Computed values

Compound & Symmetry & Case & experiment & Functional & Remark & Result \\
\hline
tin(II) sulfide (SnS) & I4$_{1}$md & - & - & CHGNet 0.3.0 (machine-learned potential) & - & lowest optical phonon frequency at Γ (imaginary shown as negative) 19.18 1/cm \\
Mn2FeCoHfZrSi4 & P2 & - & - & PET-OMat-S (machine-learned potential) & - & V/N 14.0 Å3/atom \\
Hf$_{4}$Si$_{4}$TaW$_{3}$ & I$\bar{4}$2m & under biaxial strain of -2.25% in the (001) plane, other dimensions fixed & - & DFT (r2SCAN) & without LO-TO splitting & highest phonon wavenumber at q = 0 (without LO–TO splitting) 398 1/cm \\
dicalcium cuprate (Ca$_{2}$CuO$_{3}$) & Immm & - & - & DFT (r2SCAN) & - & d$_{max}$ from Cu to its first coordination shell 1.937 angstrom \\
BCuHgTe$_{4}$Zn & I$\bar{4}$ & - & - & DFT (LDA) & - & lowest optical phonon frequency at Γ (imaginary shown as negative) 35.09 1/cm \\
cubic mercuric telluride & F$\bar{4}$3m & 4 GPa & HgTe (F-43m) at ambient pressure: band gap 0 eV (a semimetal, at an unstated temperature) & HISS & - & calculated minimum direct band gap 0.486 eV \\
Al$_{2}$Ir & P$\bar{6}$2m & - & - & DFT (PBEsol) & - & lowest optical phonon frequency at Γ (imaginary shown as negative) 95.34 1/cm; basal-plane resistivity due to electron-phonon scattering at room temperature 8.679 uOhm cm; phonon-induced electrical resistivity in the c direction at room temperature 16.82 uOhm cm; electron-phonon interaction constant lambda 0.189; electron MFP at room temperature 20.08 nm \\
trimagnesium dinitride (Mg$_{3}$N$_{2}$) & R$\bar{3}$c & - & Mg3N2 (cubic, Ia-3): formation enthalpy -461 kJ/mol & SevenNet-0 (machine-learned potential) & - & formation energy from the elements -0.74 eV atom⁻¹ \\
AsAuGe & P3m1 & - & - & optB86b-vdW & - & DOS near E$_{F}$ (about ±0.2 eV) 0.463 states/eV per atom; ⟨v$_{F}$⟩ 9.714 10⁵ m/s \\
CoFe$_{2}$Ge & P4/mmm & -1% isotropic strain within the (100) plane & - & hybrid DFT (HSE06) & - & V/N 12.7 Å3/atom \\
anti-Ruddlesden-Popper OSb$_{2}$Sr$_{4}$ & - & - & - & DFT (r2SCAN) & - & lowest optical phonon frequency at Γ (imaginary shown as negative) -29.06 1/cm \\
CoGaGeRu & F$\bar{4}$3m & - & - & OFR2 & - & DOS near E$_{F}$ (about ±0.2 eV) 0.449 states/eV per atom; ⟨v$_{F}$⟩ 2.945 10⁵ m/s \\
Cd$_{2}$CsP$_{2}$Rb & P4mm & +1.6% isotropic strain within the (001) plane & - & PBEsol0+SOC & without LO-TO splitting & highest phonon wavenumber at q = 0 (without LO–TO splitting) 250 1/cm \\
Zn$_2$SrBaSiGe & P3m1 & - & - & hybrid DFT (HSE06) & - & DOS near E$_{F}$ (about ±0.2 eV) 0.143 states/eV per atom \\
SnTe$_{4}$Zr & P3m1 & - & - & r2SCAN+D3(BJ) & - & V/N 32.3 Å3/atom \\
AlAsB$_{2}$P$_{2}$ & I$\bar{4}$m2 & - & - & PBEsol+D3(BJ)+SOC & - & direction-averaged hole mass m$_{h}$ (harmonic mean) 0.282 m_0 \\
CoInPt$_{2}$ & P4/mmm & - & - & MS1 & - & magnetic moment per atom 0.49 μB per atom \\
AuCa$_{2}$Cu & P4/mmm & - & - & rev-vdW-DF2 & - & formation energy from the elements -0.45 eV atom⁻¹ \\
Ba$_{2}$CaSrTe$_{4}$ & I4/mmm & - & - & DFT (LDA) & - & V/N 37.1 Å3/atom \\
IrSnTe & P21/c & -4.5% biaxial strain in the (001) plane, other dimensions held & - & DFT (r2SCAN) & - & average in-plane stress (tensile positive) -17.23 GPa \\
Co$_{4}$Hf$_{3}$Zn & R$\bar{3}$m & - & - & hybrid DFT (HSE06) & doubtful & formation energy from the elements -0.41 eV atom⁻¹ \\
Nb$_{3}$RuTi & R3m & - & - & DFT (r2SCAN) & - & DOS near E$_{F}$ (about ±0.4 eV) 0.895 states/eV per atom; highest Gamma-point phonon wavenumber of the calculated cell 259.6 1/cm; formation energy referenced to the R$\bar{3}$m phases of Ti$_{4}$Ru and Nb$_{4}$Ru 34.41 meV per atom \\
Ba$_{3}$SeTe$_{2}$ & Immm & - & - & DFT (r2SCAN) & - & direction-averaged hole mass m$_{h}$ (harmonic mean) 0.466 m_0 \\
C$_{2}$GeSiW$_{4}$ & P$\bar{6}$m2 & cell parameters taken from Ta$_{4}$C$_{2}$SiGe & - & TM & - & DOS near E$_{F}$ (about ±0.2 eV) 0.534 states/eV per atom \\
BeZnSe2 & R3m & +3% uniaxial strain along [0001] & - & LC-ωPBE & - & calculated E$_{g}$ 7.88 eV \\
K$_{2}$Na$_{2}$O$_{4}$Sn & C2/m & - & - & DFT (r2SCAN) & without LO-TO splitting & highest phonon wavenumber at q = 0 (without LO–TO splitting) 526 1/cm \\
In$_{2}$Lu$_{2}$S & R$\bar{3}$m & cell parameters taken from Sc$_{2}$In$_{2}$S & - & DFT (PBEsol) & - & DOS near E$_{F}$ (about ±0.2 eV) 0.519 states/eV per atom \\
AlGa$_{2}$InP$_{4}$ & Amm2 & - & - & DFT (r2SCAN) & doubtful: two programs disagree under PBEsol & formation energy from the elements -0.52 eV atom⁻¹ \\
Ti2W & I4/mmm & +3% biaxial strain in the (001) plane & - & HISS & - & calculated E$_{g}$ 0.00 eV \\
gamma-CuTi-type AgTi & - & under uniaxial strain of +0.8% in the [110] direction & - & EAM (force field) & - & strain energy per atom 0.193 meV per atom; axial stress under uniaxial loading (tensile positive) 0.313 GPa \\
O$_{4}$PbSr$_{3}$ & Amm2 & +4.5% isotropic strain within the (100) plane & - & DFT (PBEsol) & - & lowest optical phonon frequency at Γ (imaginary shown as negative) 37.02 1/cm; mean clamped-ion dielectric constant 5.269; directionally averaged long-wavelength refractive index 2.295 \\
BaSSe$_{3}$Sr$_{5}$Te$_{2}$ & Cm & - & - & DFT (PBEsol) & - & formation energy from the elements -1.96 eV atom⁻¹ \\